Calculated properties

compound  space group  case  theory  remark  result  measured
cubic Mo3V  Fm-3m  -  PET-OMat-S (machine-learned potential)  -  softest optical mode frequency at q = 0 (negative if unstable) 214.9 cm⁻¹  -
monoclinic GeSe6SiSn  C2  -  M06-SX  doubtful: it includes the strain energy of another functional's geometry  SnGe2Se6–SnSi2Se6 mixing energy (C2/c endmembers as reference) -1.206 meV/atom  -
monoclinic C2NSe3Zr6  C2/m  -  hybrid DFT (HSE06)  -  density of states within about 0.4 eV of the Fermi energy 0.341 states/eV per atom  -
tetragonal Pb3SeTe2  P4/nmm  -  r2SCAN+rVV10  -  theoretical direct band gap 0.742 eV  -
SrZn2In  R3m  (11-20) surface, 6.6 Å film  PET-OMat-S (machine-learned potential)  -  surface energy 0.57 J/m^2  -
cubic Fe6N2NiPt  Fm-3m  -  PET-OMat-S (machine-learned potential)  -  vt (polycrystal) 2.451 km/s; elastic Debye temperature θD 366.8 K  -
orthorhombic CdHg3S3Se  Amm2  -  hybrid DFT (HSE06)  -  theoretical E_gap 0.57 eV  -
orthorhombic Ga3La2Pd4Si  C222  V(Pd)^0 center (site 3 of 3), calculated in a cell of 30 atoms  DFT (r2SCAN)  -  mean outward displacement of first-shell atoms from the defect site -0.328 Å; largest displacement of a host atom 0.720 Å  -
rhombohedral Bi2PbS4  R-3m  atomically thin sheet, 1-layer  rVV10  -  E_vac − E_CBM 5.48 eV  -
monoclinic Ge7Se3SnTe5  Pm  S(Te) center (site 2 of 5), 1 of 10 replaced  SevenNet-l3i5 (machine-learned potential)  -  substitution energy E_sub -0.24 eV  -
InAl2NP2  Imm2  (100) surface, 9.4 Å film  vdW-DF2  -  IP 5.59 eV  -
trigonal HfInNTi  P-3m1  (11-20) surface plane, 7.9 Å thick film  r2SCAN+SOC  doubtful: it includes the strain energy of another functional's geometry  surface energy 1.84 J/m^2  -
Ti3Ir  Immm  -  DFT-PBEsol  -  vt (polycrystal) 2.990 km/s; elastic Debye temperature θD 401.4 K  Ti3Ir (Pm-3n): Debye temperature 239 K (polycrystal, calorimetric, T³ term of the low-temperature heat capacity)
hexagonal Pt3Si2Sr  P63/mmc  (10-10) surface plane, 10.9 Å thick film  hybrid DFT (HSE06)  -  theoretical E_gap 0.00 eV  -
tetragonal In4Mo2Sc  I4/mmm  -  WC  -  density of states within about 0.4 eV of the Fermi energy 0.615 states/eV per atom  -
trigonal Nb3Pt2Ti4  P-3m1  -  DFT-PBEsol  -  density of states within about 0.4 eV of the Fermi energy 0.721 states/eV per atom  -
tetragonal AuNiTaTi  P4mm  (1 1 0) surface plane, 6.7 Å thick film  TASK  -  density of states within about 0.2 eV of the Fermi energy 0.718 states/eV per atom  -
Co2NiCu  R3m  (11-20) surface, 7.4 Å film  HSE12s  -  magnetic moment per atom 1.26 μB/atom  -
CoCrFeO4  Imma  neutral Cr vacancy, 28-atom cell  DFT (r2SCAN)  not the ground state  mean outward displacement of first-shell atoms from the defect site 0.199 Å; largest displacement of a host atom 0.274 Å  -
monoclinic AlGaIn2Mg2O8  Cm  -  DFT-PBEsol  -  direction-averaged hole mass mh (harmonic mean) 1.417 m0; median photon energy of the optical transitions 8.864 eV; Mg2GaAl3O8–Mg2GaIn3O8 mixing energy (R3m endmembers as reference) 38.35 meV/atom  -
orthorhombic InSn  Pmmn  (0 0 1) surface plane, 6.7 Å thick film  rev-vdW-DF2  doubtful: it includes the strain energy of another functional's geometry  surface energy 0.45 J/m^2  -
rhombohedral C2FSc4  R-3m  (11-20) surface plane, 4.9 Å thick film  HISS  -  work function 3.06 eV  -
monoclinic AsGa5In3P7  Cm  P(Ga)^0 center (site 2 of 5), supercell size: 32 atoms, reference: pure elements  DFT (LDA)  doubtful: it includes the strain energy of another functional's geometry  ΔEf 2.07 eV  -
monoclinic HfS4Zr  C2/c  -  GLLB-SC  -  theoretical E_gap 2.18 eV  -